According to r2SCAN meta-GGA, the (010) surface of Ni7Zn3 [C2/m] (7.2 Å film) has a net magnetization of 0.30 μB per atom.
According to GGA-PBEsol, the (100) face of Ag2GaAl6 [C2/m] (thickness t = 12.7 Å) has a surface energy σ of 1.12 J/m2.
At the HSE06 hybrid DFT level, the (010) surface of Mn2B [Fddd] (7.1 Å film) (remark: doubtful: the cells may be in different spin or electronic states, so their differences needn't come from the stated change) shows a D(E) averaged from about 0.2 eV below to about 0.2 eV above EF of 0.432 states/eV per atom.
According to DFT-LDA, a neutral S vacancy (V_S) in KMgAgS2 [P2/c] (40-site supercell, all Δμ = 0 relative to the elemental phases) (remark: doubtful: it includes the strain energy of another functional's geometry) has an E_form of 3.02 eV.
When AlN (P63mc) is measured, the ionisation energy is 9.5 eV (air-exposed epitaxial film, unchanged after sputter and anneal, synchrotron ARUPS). At the HSE06 hybrid DFT level, the (110) face of AlN [P4_2/mnm] (thickness t = 9.4 Å) shows an ionization energy of 6.34 eV.
According to r2SCAN meta-GGA, Pb incorporated on the vanadium sublattice (Pb_V) in rutile VO2 (1/8 substitution) has a lattice parameter a of 4.557 Å, a c of 2.960 Å, an average bond length at the dopant site (6 nearest neighbors) of 2.152 Å and a ΔV/V (per-atom volumes) of 5.389 %.
According to optB88-vdW, TaNbN2 [P-3m1] has a D(E) averaged from about 0.4 eV below to about 0.4 eV above EF of 0.300 states/eV per atom.
According to HISS, the (100) face of Zr2PdSi2 [Immm] (thickness t = 5.7 Å) has a calculated energy gap of 0.00 eV.
At the PBEsol+U level, LiLa2FeO6 [R-3] (remark: not the ground state) shows a maximum site-projected spin moment of 2.843 μB.
According to mBJ, In6Al2PtO8 [Fm-3m] has an electron band mass of 0.23 m0.
According to mBEEF, Bi incorporated on the Ta sublattice (Bi_Ta) in a sheet of TaTe2 (1/12 substitution) has a workfunction of 5.30 eV.
At the r2SCAN meta-GGA level, a neutral Ge vacancy (V_Ge) (site 3 of 3) in Y2Pt3PdGe4 [P-4m2] (supercell size: 30 atoms) shows an average displacement of first-nearest-neighbor atoms away from the defect site of -0.203 Å and a maximum atomic displacement in the host lattice of 0.422 Å.
According to r2SCAN meta-GGA, the (100) face of Y3Sn7 [Cmmm] (thickness t = 4.4 Å) has a workfunction of 3.88 eV.
At the MS0 level, As incorporated on the Ni sublattice (As_Ni) in CuAl2-type Ta2Ni (1/8 substitution) (remark: doubtful: it includes the strain energy of another functional's geometry) shows an energy of substitution of -0.94 eV.
At the r²SCAN+rVV10 level, Se incorporated on the Te sublattice (Se_Te) in Sc2MnTeO8 [Cmmm] (1/4 substitution) shows an energy of substitution of 2.81 eV.
At the optB86b-vdW level, a 2D form of SnPtO4 [C2/m] (1L nanosheet) shows an ionization energy of 7.44 eV.
According to DFT-LDA, Ga2Al4N5As [Cm] has a D(E) averaged from about 0.4 eV below to about 0.4 eV above EF of 0.041 states/eV per atom.
Measurements on undoped RuSi (P213) find a band gap of 0.31 eV (activated resistivity). According to HSE06 hybrid DFT, Sr incorporated on the Ru sublattice (Sr_Ru) in B20 RuSi (1/16 substitution) has a calculated maximum bandgap in the neighbourhood of the Fermi energy of 0.455 eV and a calculated highest occupied to lowest unoccupied eigenvalue gap of 0.455 eV.
At the HSE06 hybrid DFT level, the (100) face of Pt2Pd8Bi [C2/m] (thickness t = 6.9 Å) shows a calculated energy gap of 0.00 eV.
According to r2SCAN meta-GGA, the (010) face of Co4Pt3Ni [Immm] (thickness t = 5.6 Å) has a surface energy σ of 2.26 J/m2.
According to HSE06 hybrid DFT, a neutral Sn vacancy (V_Sn) in Ba4CaSn3O12 [Im-3m] (supercell size: 40 atoms) has a D(E) averaged from about 0.4 eV below to about 0.4 eV above EF of 0.678 states/eV per atom.
At the r2SCAN meta-GGA level, the (10-10) surface of MgIrGe [P-62m] (22.8 Å film) shows a mean nearest-neighbour (NN) spacing of 2.553 Å, a slab thickness between the outermost nuclei of 21.80 Å and a minimum distance between any two atoms of 2.429 Å.
According to r2SCAN meta-GGA, FeNi2 [Cmcm] has a D(E) averaged from about 0.2 eV below to about 0.2 eV above EF of 0.646 states/eV per atom, a spin polarization ratio near the Fermi energy of -56.94 % and a maximum site-projected spin moment of 3.104 μB.
At the HSE06 hybrid DFT level, Ba4TeSeH4 [Cmmm] shows an elastic Debye temperature θD of 208.2 K.
At the r²SCAN+D4 level, the (100) face of Mg3SSe2 [Immm] (thickness t = 9.5 Å) shows a CBM depth below vacuum of 3.45 eV.
At the r2SCAN meta-GGA level, the (100) surface of PtNi2Ga [I-4m2] (3.7 Å film) shows a mean nearest-neighbour (NN) spacing of 2.456 Å, a slab thickness between the outermost nuclei of 1.913 Å and a minimum distance between any two atoms of 2.412 Å.
According to GGA-PBEsol, the (11-20) face of PbCdSTe [R3m] (thickness t = 8.4 Å) has a CBM depth below vacuum of 3.72 eV.
According to HSEsol, HgZnS2 [Pmc21] has an electron band mass of 0.13 m0.
At the HSE12 level, a neutral Zr vacancy (V_Zr) (site 1 of 2) in Hf3Zr2N5 [Cm] (supercell size: 30 atoms) shows a D(E) averaged from about 0.4 eV below to about 0.4 eV above EF of 0.224 states/eV per atom.
At the r2SCAN meta-GGA level, a neutral Br vacancy (V_Br) (site 1 of 2) in Na2YTlBr6 [R3] (supercell size: 40 atoms) shows a total magnetic moment per cell of 1 μB and a maximum site-projected spin moment of 0.164 μB.
According to HSE06+D3(BJ), Sn incorporated on the Al sublattice (Sn_Al) in Mg2Al2Se5 [P-3m1] (1/8 substitution) (remark: doubtful) has a total magnetic moment per cell of 0.500 μB and a maximum site-projected spin moment of 0.113 μB.
At the r²SCAN+rVV10+SOC level, P incorporated on the As sublattice (P_As) in chalcopyrite ZnSnAs2 (1/16 substitution) (remark: doubtful: it includes the strain energy of another functional's geometry) shows an energy of substitution of -0.01 eV.